Calculated properties

| Formula | Space group | Functional | Remark | Result | experimental value |
|---|---|---|---|---|---|
| monoclinic RuBi2O5 | No. 14 | r²SCAN | - | energy of formation -1.15 eV/atom | - |
| tetragonal Sn2TiO4 | No. 135 | GW (G0W0@r2SCAN) | - | computed band gap 2.47 eV | band gap 1.5 eV (powder, surface photovoltage spectroscopy) |
| K3FeF6 | Fm-3m | r2SCAN+U | - | energy above hull 34 meV/atom; density 2.81 g/cm³ | - |
| tetragonal BiAlPd6 | No. 123 | r²SCAN | - | plasma frequency 2.59 eV; rms Fermi velocity 4.47 ×10⁵ m/s; resistivity times mean free path 38.8 ×10⁻¹⁶ Ω m²; lowest plasma frequency 2.54 eV; highest plasma frequency 2.61 eV; resistivity times mean free path along best axis 37.4 ×10⁻¹⁶ Ω m² | - |
| orthorhombic AuK4OCl | No. 63 | r2SCAN+rVV10 | - | computed least direct gap 1.37 eV; computed band gap with spin-orbit coupling 1.08 eV | - |
| monoclinic Y6SbAs2P3 | No. 12 | r²SCAN | - | states at Fermi level with spin-orbit coupling 0.10 per eV per atom | - |
| rhombohedral Rh2MgK2O6 | No. 148 | r²SCAN | - | states at the Fermi level per eV per atom of its element (Rh 4d) 1.30; states at the Fermi level per eV per atom of its element (O 2p) 0.30 | - |
| triclinic FeCd2GeO4 | No. 1 | r2SCAN+U | - | elastic constant (C11) 150 GPa; elastic constant (C12) 74.8 GPa; elastic constant (C13) 65.4 GPa; elastic constant (C22) 118 GPa; elastic constant (C23) 55.7 GPa; elastic constant (C33) 150 GPa | - |
| orthorhombic Nb3Ti3Si4 | No. 38 | r²SCAN | - | volume 15.4 Å³/atom | - |
| monoclinic La4Sb2N2S | No. 12 | r2SCAN+rVV10 | metallic, and in good metals electrons carry most of the heat | bulk over shear modulus 1.71; longitudinal sound speed 3.51 km/s; transverse sound speed 2.01 km/s; mean sound speed 2.24 km/s; Debye temperature 222 K; minimum lattice thermal conductivity 0.46 W/(m K) | - |
| Ca2Pd4Ga3Sn | P-4m2 | r²SCAN | - | absorption of a small sphere in water (400 to 700 nm) 33 μm²/μm³; absorption of a small sphere in water (700 to 1350 nm) 3.6 μm²/μm³ | - |
| ZrCrP | P4/nmm | r²SCAN | - | bulk modulus 141 GPa | - |